Simulation summary

orthorhombic Pb₂CdS₃ (Cmcm) was studied in GGA-PBEsol, where its calculated smallest direct gap equals 0.778 eV. tetragonal BaPbF₄ (P4/mmm) was studied in DFT-LDA, where its calculated smallest direct gap equals 4.655 eV. monoclinic CsKWO₂F₄ (Cm) (+3% (001) biaxial strain, out-of-plane dimension fixed) was studied in HSE06 hybrid DFT, where its calculated smallest direct gap equals 4.816 eV. Measurements on Zn2SiO4 (willemite, R-3) find a band gap of 5.4 eV. Within N12, Zn₂SiO₄ phase III is found to have a calculated smallest direct gap of 3.312 eV. Within HSEsol, monoclinic InAl₃Ga₂N₆ (Cm) ((001) biaxial strain, ε = -1.5%) is found to have a calculated smallest direct gap of 3.795 eV. rhombohedral Cs₂RbMg₃H₉ (R3̄m) (uniaxial strain ε = -1% along [112̄0]) was studied in r2SCAN meta-GGA, where its calculated smallest direct gap equals 4.039 eV. As measured, ZnO (P63mc) has a band gap of 3.2 eV (bulk). ZnO (P3m1) was studied in RS-DDH, where its calculated smallest direct gap equals 2.823 eV. In the lab, ZnS (P63mc) shows a band gap of 3.84 eV (6H). Within HSE06 hybrid DFT, 6H-ZnS (P63mc) is found to have a calculated smallest direct gap of 3.315 eV. triclinic CdGaAlSSe₃ (P1) ((001) biaxial strain, ε = -1%) was studied in r2SCAN meta-GGA, where its calculated smallest direct gap equals 2.554 eV. CdZn2O3 (P3m1) was studied in ωB97X, where its calculated smallest direct gap equals 6.298 eV. GaAl4P5 (R3m) (on the lattice of GaAl4As5) was studied in r2SCAN meta-GGA, where its calculated smallest direct gap equals 2.036 eV. orthorhombic Cd₂HgMgTe₄ (Pmm2) was studied in HISS, where its calculated smallest direct gap equals 1.773 eV, its hole mass (harmonic mean over directions) equals 0.273 m_e, its shear modulus (Hill average) equals 15.72 GPa, its Young's modulus (Hill average) equals 41.96 GPa, its Poisson's ratio (Hill average) equals 0.334 and its longitudinal speed of sound in a polycrystal equals 3.303 km/s. triclinic CF₅NS₂ (P1̄) was studied in rVV10, where its calculated smallest direct gap equals 2.556 eV. As measured, unstrained BeTe (F-43m) has a smallest direct gap of 4.1 eV (298 K). Within WC, BeTe (F-43m) (+1.5% uniaxial strain along [001], other dimensions held) is found to have a calculated smallest direct gap of 3.463 eV. Sr2AlNbO6 (Fm-3m) (+2% biaxial strain in the (111) plane) was studied in LC-ωPBE, where its calculated smallest direct gap equals 9.911 eV. In experiments on Ga2S3 (Cc), the band gap is 3.2 eV. orthorhombic Ga₂S₃ (Fddd) was studied in vdW-DF2, where its calculated smallest direct gap equals 0.792 eV. hexagonal ScAuO₂ (P6₃/mmc) was studied in PBE0+SOC, where its calculated smallest direct gap equals 3.403 eV. Within HSE06 hybrid DFT, Pb4SeTe3 (P4/mmm) is found to have a calculated smallest direct gap of 0.774 eV. tetragonal Be₂SeTe (I4̄2d) ((100) biaxial strain, ε = +1.5%) was studied in HSE06 hybrid DFT, where its calculated smallest direct gap equals 3.045 eV. As measured, InAs (wurtzite, P63mc) has a band gap of 0.48 eV (nanostructure, 10 K, polarized photocurrent spectroscopy). Within r²SCAN+D4, wurtzite InAs (P6₃mc) ((0001) biaxial strain, ε = -4.5%) (remark: doubtful: the gap is so narrow that the bands may be crossed or inverted) is found to have a calculated smallest direct gap of 0.115 eV. Within HSE06 hybrid DFT, ZrTiPt2Si2 (P-4m2) (-1.6% biaxial strain in the (100) plane) is found to have a calculated smallest direct gap of 1.692 eV. trigonal Ba₃SrTaNbSe₉ (P3m1) was studied in r2SCAN meta-GGA, where its calculated smallest direct gap equals 0.391 eV. In the lab, Cd0.5Zn0.5S0.5Se0.5 (wurtzite, P63mc) shows a band gap of 2.43 eV (film, 300 K, optical transmission). Within optB86b-vdW, CdZnSSe (P3m1) is found to have a calculated smallest direct gap of 1.037 eV. Within B3PW91, trigonal Al₂BAs₃ (P3m1) ((0001) biaxial strain, ε = +3%) is found to have a calculated smallest direct gap of 1.348 eV.